| Formula | Symmetry | Case | Functional | Remark | Result | expt. |
|---|---|---|---|---|---|---|
| monoclinic Al3Cd2Be12Au16Cu2Ir10 | Cm | - | r2SCAN | - | mean atomic volume 14 Å³/atom | - |
| rhombohedral IrLaK3O6 | R-3c | - | r²SCANh | - | maximum atomic magnetic moment μ_max 1.17 Bohr magnetons; saturation magnetization 0.00 T; energy change from FM to the most stable non-FM ordering -5 meV per magnetic atom | - |
| NaZr6Ni3As7 | P-6m2 | - | r2SCAN | - | mean atomic volume 19 Å³/atom | - |
| γ-CuI | F-43m | - | HSE06+D3 | - | total magnetic moment per atom 0.0 Bohr magnetons per atom | - |
| (010)-oriented monoclinic Cu2SiS3 surface | Cc | slab: large | the study of adsorption in HSE06 (starting from r²SCAN's structures) | - | adsorption energy E_ads of H at the HSE06 level -0.93 eV | - |
| (21-30)-oriented hexagonal Al3NiSm3Si2 surface | P-62m | no spin | r2SCAN | - | surface energy σ 1.3 J m-2 | - |
| zinc blende ZnO | - | - | r2SCAN | - | ΔE_f -1.6 eV atom⁻¹ | ZnO (wurtzite, P63mc): formation enthalpy -83.17 kcal/mol, or -1.803 eV/atom |
| BaBeHF3 | Pnma | (111) surface | r2SCAN | - | surface energy σ 0.5 J m-2 | - |
| (411)-oriented cubic Zn3As2Se6 surface | I-43m | - | r²SCAN+rVV10 | may be polar | surface energy σ 0.6 J m-2 | - |
| (10-2)-oriented triclinic Cd7MoAs15Se surface | P1 | - | r²SCAN+rVV10 | perhaps lowered by a distortion | surface energy σ 0.6 J m-2 | - |
| Cs2Mg25H52 | P1 | - | HSE06 | - | calculated energy gap 4.2 eV | - |
| cubic La2Ba3Si3O12 | Ia-3d | - | r2SCAN | - | compression modulus 104 GPa | - |
| tetragonal Ga3Mg3LiTe8 | P-4 | - | HSE06 | - | calculated energy gap 2.4 eV | - |
| I-WCu2S4 | - | - | an optimally tuned hybrid (PBE-based, with a spin-orbit correction) | - | calculated band gap indirectness (E_dir − E_g) from the optimally tuned hybrid 0.31 eV | - |
| orthorhombic NiTa | Cmcm | - | r2SCAN | - | RMS Fermi velocity v_F,rms 3.08 10⁵ m/s; intraband plasma frequency for a-axis polarisation 4.02 eV; unscreened plasma frequency along b 2.82 eV; ω_p,c 3.89 eV | - |
| (10-3)-oriented monoclinic Hf5Ca12GeO24 surface | P2/m | - | r2SCAN | - | surface energy σ 1.3 J m-2 | - |
| orthorhombic Sn6NiDy2 | Cmmm | - | r2SCAN | - | compression modulus 70 GPa | - |
| tetragonal Pt19OsNi16Co4 | I4 | - | r2SCAN | - | total magnetic moment per atom 0.8 Bohr magnetons per atom | - |
| hexagonal InHf3B4 | P-6m2 | - | r2SCAN | - | total magnetic moment per atom 0.0 Bohr magnetons per atom | - |
| tetragonal GdNaSi2N4 | I-4 | - | r2SCAN | - | ΔE_f -1.3 eV atom⁻¹ | - |
| triclinic Mg5Sr7Si8O28 | P1 | - | r2SCAN | - | high-frequency dielectric constant ε_∞ 2.70; lowest zone-centre optical mode frequency 59 cm^-1; highest zone-centre phonon wavenumber with the longitudinal-optical (LO) correction 1092 cm^-1 | - |
| rhombohedral Ti15P2S31 | R3m | - | HSE06+D3 | - | mass per unit volume 3.12 g cm⁻³; energy relative to competing phases 97 meV/atom | - |
| tetragonal Co2Ta2GeSi | I-42d | - | r2SCAN | - | compression modulus 212 GPa | - |
| tetragonal WNb20K4O55 | P4/m | - | HSE06 | - | calculated energy gap 2.6 eV | - |
| tetragonal Ga2Au2Pr | P4/nmm | - | r2SCAN | - | modulus of rigidity 36 GPa; E 98 GPa | - |
| CaMnSi | P4/nmm | - | r²SCAN+rVV10 | - | modulus of rigidity 46 GPa; E 111 GPa | - |
| V2CuAl5 | P4/mmm | - | r2SCAN | the magnetic order is undecided | maximum atomic magnetic moment μ_max 1.12 Bohr magnetons; saturation magnetization 0.19 T; unsigned degree of spin polarisation at E_F 83 %; energy change from FM to the most stable non-FM ordering 4 meV per magnetic atom | - |
| Ca2RuH6 | Fm-3m | - | r²SCAN+rVV10 | - | mean atomic volume 10 Å³/atom | - |
| monoclinic Y4N2Te3 | C2/m | - | HSE06 | - | calculated energy gap 1.6 eV | - |
| monoclinic Pb4Ca3S7 | C2/m | - | r²SCAN+rVV10 | - | ΔE_f -1.4 eV atom⁻¹ | - |
| CoPt | Pmma | - | r2SCAN | - | maximum atomic magnetic moment μ_max 2.24 Bohr magnetons; saturation magnetization 1.12 T; unsigned degree of spin polarisation at E_F 61 %; energy change from FM to the most stable non-FM ordering 64 meV per magnetic atom | CoPt (L1_0, P4/mmm): saturation magnetisation 0.99 T (298 K); CoPt (P4/mmm): ordered moment 1.7 μB (for Co, on a powder) |
| orthorhombic LiSiB6 | Cmce | - | r2SCAN | - | ΔE_f -0.2 eV atom⁻¹ | - |